[revTPSS] L12 Pt3Ga in Pm-3m, +4.5% uniaxial strain along [001], other dimensions held: mean density of states in a window of roughly ±0.2 eV centred on E_F = 0.697 states/eV per atom, avg. Fermi velocity v_F = 3.382 10⁵ m/s, uniaxial stress σ (positive in tension) = 13.93 GPa
[WC] K2NaCl3 in P-3m1, +2.4% biaxial strain in the (0001) plane, other dimensions held: theoretical smallest valence-to-conduction band gap at the same k-point = 4.731 eV
[GGA-PBE] B2 CoAl, +0.5% (001) biaxial strain: mean density of states in a window of roughly ±0.2 eV centred on E_F = 0.448 states/eV per atom, avg. Fermi velocity v_F = 3.100 10⁵ m/s, elastic strain energy = 0.557 meV atom⁻¹, direction-averaged in-plane stress σ_ip (positive for tension) = 1.569 GPa
[HSE03] CuGaSiO₄ in I2₁2₁2₁, no. 24, at 3 GPa: theoretical band-gap energy = 1.9 eV
[GGA-PBEsol] Pt3Zn3SnSb in Pmm2: formation energy = -0.2 eV/atom
[rSCAN] Zn₂AsI in R3m, no. 160: theoretical smallest valence-to-conduction band gap at the same k-point = 0.765 eV
[r2SCAN+D3(BJ)] cadmium iodide CdI₂ in P4₂/nmc, no. 137, at the lattice parameters of HgI₂: bulk modulus B_0 = 14 GPa [expt.: unstrained CdI2 (phase not stated): bulk modulus = 17.4 GPa]
[GGA-PBE] Mg₂ZnPAs in P3m1, no. 156: lowest optical phonon frequency at Γ (imaginary shown as negative) = 110.3 1/cm
[PBE+D3] Hg₂Cd₂S₃Se in P3m1, no. 156 (remark: without LO-TO splitting): top zone-centre optical mode = 281 1/cm
[GGA-PBEsol] TaMoW2 in P2/m: density = 16.73 g/cm^3, mean distance to the closest neighbouring atom = 2.737 Å, lattice constant a = 2.758 Å, lattice parameter b = 4.491 Å, unit cell dimension c = 5.249 Å, conventional unit cell angle β = 100.3 degrees
[GGA-PBEsol] ordered Ge₀.₇Si₀.₃ in Imm2, no. 44: lattice constant a = 3.966 Å, lattice parameter b = 19.82 Å, unit cell dimension c = 5.605 Å, density = 4.468 g/cm^3, mean distance to the closest neighbouring atom = 2.405 Å
[rev-vdW-DF2] h-BN in P63/mmc, -2.4% uniaxial strain along [1-100], other dimensions held (remark: doubtful): orientationally averaged effective hole mass (harmonic average) = 0.984 m0
[GGA-PBEsol] titanium molybdenum carbide TiMo₃C₄ in C2/m, no. 12, -0.5% (001) biaxial strain: distance from Mo to its farthest first-shell neighbor = 2.188 Å, (001) out-of-plane strain = 0.309 %
[r²SCAN] CuAu-ordered GaP₀.₅As₀.₅: average volume per atom = 21 Å^3/atom
[r²SCAN] NaBaHfBiO6 in F-43m, -2.25% uniaxial strain along [110], other dimensions held: mean distance to the closest neighbouring atom = 2.203 Å, min. Hf–1NN distance = 2.034 Å, distance from Hf to its farthest first-shell neighbor = 2.060 Å
[GGA-PBE] cubic double perovskite Ba₂YNbO₆, -0.5% (111) biaxial strain: elastic strain energy = 0.589 meV atom⁻¹, direction-averaged in-plane stress σ_ip (positive for tension) = -1.188 GPa
[DFT-LDA] MnFe₂Pd₄Pt₅ intermetallic in Pmm2, no. 25, at the lattice parameters of MnFe₂Pd₄Ni₅: mean density of states in a window of roughly ±0.4 eV centred on E_F = 0.944 states/eV per atom, spin polarisation of the electronic states near the Fermi level = -18.33 %, highest spin magnetic moment among all atomic sites = 3.546 Bohr magnetons
[GGA-PBE] KIn₂CP in P4mm, no. 99, -2.25% equibiaxial strain in (110), other strain components zero (remark: doubtful): mean density of states in a window of roughly ±0.2 eV centred on E_F = 0.134 states/eV per atom
[r²SCAN] niobium phosphide NbP in I4₁md, no. 109 (remark: without LO-TO splitting): top zone-centre optical mode = 389 1/cm [expt.: highest zone-centre phonon = 389.2 cm⁻¹ (non-centrosymmetric body-centred tetragonal (NbAs type), single crystal, 300 K, polarized micro-Raman)]
[GGA-PBEsol] zirconium molybdenum nitride ZrMo₃N₄ in P3̄m1, no. 164, ordered, space group P3m1, 12% unlike pairs: mean density of states in a window of roughly ±0.4 eV centred on E_F = 0.392 states/eV per atom, relative energy E_rel (reference: P3̄m1 ordering) = 0.000 meV atom⁻¹
[DFT-LDA] HfSnTe4, sheet: workfunction = 5.5 eV
[r2SCAN0] rutile FeF₂ in P4₂/mnm, no. 136, uniaxially strained by -1% along [100]: theoretical band-gap energy = 4.7 eV
[HSEsol] ZrSiO₄ in P2, no. 3, at the lattice parameters of TiSiO₄: theoretical smallest valence-to-conduction band gap at the same k-point = 6.610 eV
[GGA-PBEsol] strontianite (SrCO3) in Pnma: electron effective mass = 1.01 m0
[MACE-MPA-0 (machine-learned potential)] CsRbClI in P4mm (remark: without LO-TO splitting): top zone-centre optical mode = 94 1/cm
[HSE] ordered Ge₀.₂₅Si₀.₇₅O₂ in C2, no. 5, +1.6% equibiaxial strain in (001), other strain components zero: theoretical band-gap energy = 6.9 eV
[revPBE] CaF2-type CoSi₂, -1.5% (110) biaxial strain: theoretical band-gap energy = 0.0 eV
[MACE-MPA-0 (machine-learned potential)] zeta-Ta4C3 in R-3m: average volume per atom = 12 Å^3/atom
[DFT-LDA] tin platinum sulfide SnPtS₄ in C2/m, no. 12, +3% (001) biaxial strain: electron effective mass = 0.42 m0
[GGA-PBEsol] ordered Sn₀.₅Ge₀.₅ in C2/m, no. 12 (remark: without LO-TO splitting): top zone-centre optical mode = 163 1/cm
[rigid-ion Morse (force field)] Mg3ZnO4 in R-3m, +1% uniaxial strain along [11-20]: average volume per atom = 9 Å^3/atom
[PBEsol0] tetragonal PbTiO₃, uniaxially strained by -0.75% along [110]: theoretical band-gap energy = 3.9 eV